First-principles data

Calculations on BaK$_{4}$I$_{6}$ (space group Cmcm) with r2SCAN+rVV10 yield a net magnetic moment of 0.00 μB per atom.
With r2SCAN+rVV10, we obtain for Co$_{3}$Fe$_{3}$Si$_{2}$ (space group R3m) a net magnetic moment of 1.38 μB per atom. As measured, Fe1.5Co1.5Si (alloy, Fm-3m) has a saturation moment per atom of 1.405 μB (1.8 K, SQUID magnetometry).
With HSE06, we obtain for Fe$_{7}$Li$_{5}$O$_{12}$ (space group C2) a net magnetic moment of 0.54 μB per atom.
With r2SCAN, we obtain for NbZr$_{8}$Si$_{7}$O$_{32}$ (space group I$\bar{4}$) a net magnetic moment of 0.00 μB per atom.
With r2SCAN, we obtain for TlPd$_{3}$H (space group Pm$\bar{3}$m) a net magnetic moment of 0.00 μB per atom.
Calculations on Ga$_{5}$Lu$_{3}$O$_{12}$ garnet with r2SCAN yield a net magnetic moment of 0.00 μB per atom.
With MS2, we obtain for B2 ZnY a net magnetic moment of 0.00 μB per atom.
Calculations on RbY2CuS4 (space group Cmcm) with r2SCAN+rVV10 yield a net magnetic moment of 0.00 μB per atom.
With r2SCAN+rVV10, we obtain for rock-salt BaO a net magnetic moment of 0.00 μB per atom.
Calculations on HgGdCsTe$_{3}$ (space group Cmcm) with r2SCAN+rVV10 yield a net magnetic moment of 0.00 μB per atom.
With r2SCAN, we obtain for YCsSe$_{4}$ (space group P4/nbm) a net magnetic moment of 0.00 μB per atom.
Calculations on CoRe$_{3}$ (space group P6$_{3}$/mmc) with r2SCAN yield a net magnetic moment of 0.17 μB per atom.
Calculations on InLiSi$_{2}$O$_{6}$ clinopyroxene with r2SCAN yield a net magnetic moment of 0.00 μB per atom.
Calculations on MgHgCd2S4 (space group I-42m) with HSE06 yield a net magnetic moment of 0.00 μB per atom.
With HSE06, we obtain for Rh$_{8}$NiSr$_{7}$Te$_{8}$O$_{48}$ (space group P1) (remark: the magnetic order is undecided) a net magnetic moment of 0.14 μB per atom.
Calculations on VBi$_{7}$Sb$_{24}$S$_{48}$ (space group Cm) with r2SCAN+rVV10 (remark: the magnetic order is undecided) yield a net magnetic moment of 0.03 μB per atom.